First-principles data

Hg2MgZn3S6 (No. 6) was studied in r2SCAN, where its conduction-band effective mass equals 0.16 mₑ.
Mg2PbZn2Te5 (No. 119) was studied in PBEsol+D3(BJ), where its conduction-band effective mass equals 0.36 mₑ.
Within r2SCAN+D3(BJ), C8H8Br4 (No. 14) (at 1.5 GPa) (remark: doubtful) is found to have a conduction-band effective mass of 2.16 mₑ.
PbGe2Br6 (No. 12) was studied in r2SCAN (remark: doubtful: the cells may differ in a second way, such as a distortion that only some of them made, so their differences needn't come from the stated change), where its conduction-band effective mass equals 0.95 mₑ.
Cu3BrI2 (No. 44) was studied in HSE06, where its conduction-band effective mass equals 0.20 mₑ.
Within r2SCAN, Mg2PbGeO4 (No. 8) is found to have a conduction-band effective mass of 1.12 mₑ.
Tl2MnFCl3 (No. 71) was studied in PBEsol (remark: not the ground state), where its conduction-band effective mass equals 0.40 mₑ.
In experiments on MoSe2 (1H monolayer, P63/mmc), the electron mass is 0.8 m_e (monolayer, temperature dependence of Shubnikov-de Haas oscillation amplitude). MoSe2 (No. 187) (at 2 GPa) was studied in r2SCAN+D3(BJ), where its conduction-band effective mass equals 0.56 mₑ.
Within rVV10, C5H12Cl2N2Pd (No. 19) (at 3 GPa) (remark: doubtful) is found to have a conduction-band effective mass of 6.34 mₑ.
InAlO3 (No. 161) (under biaxial strain of -1% in the (0001) plane) was studied in optB88-vdW, where its conduction-band effective mass equals 0.31 mₑ.
Within HSEsol+SOC, BaSiCl6 (No. 225) is found to have a conduction-band effective mass of 0.55 mₑ.
AgInSe2 (No. 84) was studied in LAK, where its conduction-band effective mass equals 0.42 mₑ.
MgCdZn2S4 (R3m) (-0.75% biaxial strain in the (0001) plane) was studied in PBEsol, where its conduction-band effective mass equals 0.17 mₑ.
NaAg2AlF6 (No. 225) (at 1.5 GPa) was studied in PBEsol, where its conduction-band effective mass equals 0.45 mₑ.
Au2In2S3Te (No. 5) was studied in HSE06, where its conduction-band effective mass equals 0.31 mₑ.
Within r2SCAN, Ag2CO3 (No. 11) (uniaxial strain ε = -0.75% along [100]) is found to have a conduction-band effective mass of 0.72 mₑ.
Within LDA, Sr3GeO5 (No. 215) is found to have a conduction-band effective mass of 0.38 mₑ.
Within r2SCAN, Rb2LaInO4 (No. 10) (lattice parameters set to Rb2LaYO4 values) is found to have a conduction-band effective mass of 0.34 mₑ.
Within r2SCAN, Zn2Cd2S2SeTe (No. 38) is found to have a conduction-band effective mass of 0.13 mₑ.
Within HSE06, CaMg2S3 (No. 12) (remark: doubtful) is found to have a conduction-band effective mass of 0.42 mₑ.
Within WC, Li2HCl (No. 166) (under biaxial strain of +3% in the (0001) plane) is found to have a conduction-band effective mass of 0.48 mₑ.
cubic double perovskite Pb2ScNbO6 was studied in TASK, where its conduction-band effective mass equals 0.76 mₑ.
Na2CN2 (No. 12) (under biaxial strain of +1% in the (001) plane) was studied in HSE06, where its conduction-band effective mass equals 0.66 mₑ.
CsKInBi (R3m) (at 1 GPa) was studied in LAK, where its conduction-band effective mass equals 0.51 mₑ.
Within rev-vdW-DF2+SOC, MgZrCoIn (F-43m) is found to have a conduction-band effective mass of 1.23 mₑ.
Within r2SCAN, CsRbSb2O5 (No. 1) (lattice parameters set to CsRbBi2O5 values) is found to have a conduction-band effective mass of 1.63 mₑ.
In2Ga4Te5Se (No. 8) was studied in OFR2, where its conduction-band effective mass equals 0.20 mₑ.
Within r2SCAN, C6H12Te2 (No. 2) is found to have a conduction-band effective mass of 1.92 mₑ.
CsGeH (No. 11) was studied in LMBJ (remark: doubtful), where its conduction-band effective mass equals 0.27 mₑ.
Within PBEsol, Mg3P2O8 (Cmce) is found to have a conduction-band effective mass of 0.43 mₑ.
Within r2SCAN+D3(BJ), C5H8N4O4 (No. 9) is found to have a conduction-band effective mass of 4.16 mₑ.
PtN2 (No. 205) (under biaxial strain of +1.6% in the (001) plane) was studied in HSE06, where its conduction-band effective mass equals 0.56 mₑ.